Calculated properties

cubic SrLa2Se4 in No. 227 by PET-MAD-S 1.6 (machine-learned potential) => volume per atom 35.9 Å³/atom
CdZn2S2Se in I-4m2, at 3 GPa by Stillinger-Weber (force field) => volume per atom 21.7 Å³/atom
rhombohedral GeSbSe3 in No. 160 by LDA => volume per atom 23.2 Å³/atom
tetragonal BaLaS2F in No. 129, +0.5% biaxial strain in the (100) plane by GGA-PBEsol => volume per atom 25.3 Å³/atom
2H-ZnS by HSE06 => volume per atom 20.0 Å³/atom; vs measured: volume 19.81 Å³/atom (diffraction)
β-Sn, +1% uniaxial strain along [100] by optB88-vdW => volume per atom 30.3 Å³/atom; vs measured: unstrained Sn (I41/amd): volume 27.06 Å³/atom (298 K, diffraction)
orthorhombic GaAsO4 in No. 20 by AM05 => volume per atom 15.7 Å³/atom; vs measured: GaAsO4 (P3121): volume 13.63 Å³/atom (293 K, diffraction)
D022 Pd3In, +1.5% uniaxial strain along [110] by PET-OMat-S (machine-learned potential) => volume per atom 16.5 Å³/atom
orthorhombic Pb3ZnSn2Te6 in No. 38 by HISS => volume per atom 32.4 Å³/atom
monoclinic AgP3O6 in No. 10 by HSE06 => volume per atom 14.6 Å³/atom
cubic MgMn4Sn in No. 216 by GGA-PBEsol => volume per atom 13.0 Å³/atom
pyrochlore Sc2Si2O7 in Fd-3m by MS0 => volume per atom 9.2 Å³/atom; vs measured: Sc2Si2O7 (C2/m): volume 11.47 Å³/atom (diffraction)
cubic GaAl6BN8 in No. 216, at 3 GPa by GGA-PBEsol => volume per atom 9.9 Å³/atom
orthorhombic LuY2N3 in No. 44 by AM05 => volume per atom 17.4 Å³/atom
tetragonal Ta4FeCo in No. 97 by r²SCAN => volume per atom 15.4 Å³/atom
triclinic LiS8 in No. 2 by r2SCAN+D3(BJ) => volume per atom 20.9 Å³/atom
rhombohedral Pb7Se6Te in No. 160 by r²SCAN => volume per atom 39.2 Å³/atom
orthorhombic GaAlBSb3 in No. 44 by r²SCAN => volume per atom 25.3 Å³/atom
tetragonal Fe8Co2GaSn in No. 139 by PET-OMat-S (machine-learned potential) => volume per atom 12.3 Å³/atom
rhombohedral SnHfO3 in No. 160, -1.5% biaxial strain in the (0001) plane by r²SCAN => volume per atom 14.2 Å³/atom
orthorhombic LaSi2Ge3 in No. 44 by GGA-PBEsol => volume per atom 19.6 Å³/atom
tetragonal Cs2NaLiTe2 in No. 115 by PET-OMat-S (machine-learned potential) => volume per atom 39.0 Å³/atom
cubic perovskite BaOsO3, at 8 GPa by HSE06 => volume per atom 12.3 Å³/atom
rutile IrO2, -1.2% biaxial strain in the (110) plane by r²SCAN => volume per atom 10.4 Å³/atom; vs measured: unstrained IrO2 (P42/mnm): volume 10.68 Å³/atom (diffraction)